Computed values

[HSE06] V3Cr2Al [P4/mmm]: volume per atom = 13 Å³/atom
[MN12-SX] tetragonal CoHfSi2Ta [I-4m2, #119]: density of electronic states g(E) within roughly 0.2 eV on either side of the Fermi level = 0.414 states/eV per atom, electron spin polarization in an energy window around EF = 15.22 %, maximum local spin moment = 1.831 μ_B
[LDA] orthorhombic C3Ca2 [Pnnm, #58] (remark: doubtful): me* = 0.73 m₀
[HSE06] tetragonal O6ScSr2Ta [P4/mmm, #123], on the lattice of Ba2ScTaO6: calculated Eg = 2.7 eV
[PET-OMAD-S+D3(BJ) (machine-learned potential)] SeO2 [Pmc21], at 1 GPa: volume per atom = 13 Å³/atom; vs experiment: SeO2 (P42/mbc) at ambient pressure: volume 14.75 Å³/atom (286 K, diffraction)
[r2SCAN] monoclinic ordered Zr0.25Ti0.75O2 [Pm, #6], -2.4% uniaxial strain along [010]: calculated Eg = 3.1 eV
[SevenNet-l3i5 (machine-learned potential)] monoclinic O4RuTa [P2/c, #13]: lowest zone-centre optic mode frequency (negative when imaginary) = 50.98 cm^-1
[PBEsol+DMFT] triclinic Cd2Mn2SSe3 [P1, #1]: largest long-lived d-shell local moment in the paramagnetic state = 4.819 μ_B, highest instantaneous on-site magnetic moment of the d electrons = 4.837 μ_B
[PBEsol] tetragonal CrFe6Ni7 [P4/mmm, #123], at 1.5 GPa: volume per atom = 11 Å³/atom
[PBEsol] Na2IrF6 [P-31m], at 15 GPa: net magnetic moment μ = 0.1 μB per atom
[HSE06+D3] rhombohedral Lu2S3 [R-3m, #166], +1% biaxial strain in the (0001) plane: volume per atom = 26 Å³/atom
[PBEsol] tetragonal MgNi8 [I4/mmm, #139], spins alternating (001) planes: calculated Eg = 0.0 eV
[r2SCAN] hexagonal Ru7V [P-6m2, #187]: K0 = 320 GPa
[LAK] MgGeAs2 [I-42d]: median of the energy distribution of optical transitions = 4.222 eV
[PBEsol] B3P2As [Pmm2]: lattice constant a = 3.256 Å, b = 9.769 Å, lattice parameter c = 4.607 Å, density ρ = 3.837 g/cm³, average nearest-neighbor distance ⟨dNN⟩ = 1.974 Å, d_min(B–first shell) = 1.948 Å
[r²SCAN-L] tetragonal CoPt2Sc3 [P4/mmm, #123], at 8 GPa: calculated Eg = 0.0 eV
[PBEsol] cubic AtBa2NaO6 [Fm-3m, #225], -2.4% uniaxial strain along [001]: strain energy Es = 4.274 meV per atom, applied uniaxial stress (σ > 0 for tension) = -3.684 GPa
[PET-MAD-S 1.6 (machine-learned potential)] Ruddlesden–Popper Cd2F7K3: volume per atom = 17 Å³/atom
[MVS] V3Ru2 [P4/mmm], +2% biaxial strain in the (110) plane: density of electronic states g(E) within roughly 0.2 eV on either side of the Fermi level = 1.178 states/eV per atom
[HISS] trigonal Ag2CaLaPb2 [P-3m1, #164]: calculated Eg = 0.0 eV
[r²SCAN+D3(BJ)] triclinic C8H6O4 [P-1, #2]: volume per atom = 9 Å³/atom; vs experiment: volume 9.85 Å³/atom (298 K, diffraction)
[HSE06] tetragonal C2FeY [P4/nmm, #129] (remark: doubtful: it includes the strain energy of another functional's geometry): formation energy from the elements = 0.0 eV atom⁻¹
[PET-OMat-S (machine-learned potential)] hexagonal Cu6InSn [P-6m2, #187], -1.5% biaxial strain in the (0001) plane: strain energy Es = 3.474 meV per atom, avg. in-plane stress (+ = tension) = -2.590 GPa
[PBEsol] tetragonal ordered Cd0.2Zn0.8O [I4/mmm, #139], -1% biaxial strain in the (001) plane: volume per atom = 10 Å³/atom
[r2SCAN] Nb8Re [I4/mmm]: density ρ = 9.768 g/cm³, average nearest-neighbor distance ⟨dNN⟩ = 2.804 Å, lattice constant a = 9.862 Å, lattice parameter c = 3.249 Å, mean bond length between the Re site and its 8 nearest neighbours = 2.782 Å
[r2SCAN] hexagonal Au2Ba [P6/mmm, #191]: K0 = 51 GPa
[PET-OMat-S (machine-learned potential)] MnCo2Ni [P4/mmm]: lowest zone-centre optic mode frequency (negative when imaginary) = 188.8 cm^-1
[HSE06] CrTi5HfN7 [R3m]: calculated Eg = 0.0 eV
[PBEsol] triclinic HfMg2N4Ti [P1, #1]: formation energy from the elements = -1.5 eV atom⁻¹
[r2SCAN] trigonal Ag8Pd [P-3m1, #164]: volume per atom = 17 Å³/atom
[HSE06+D3(BJ)] triclinic C26H12S8 [P-1, #2], at 1 GPa (remark: doubtful): hole effective mass (harmonic mean over directions) = 0.916 m₀
[r2SCAN] hexagonal AuCdSc [P-62m, #189]: formation energy from the elements = -0.6 eV atom⁻¹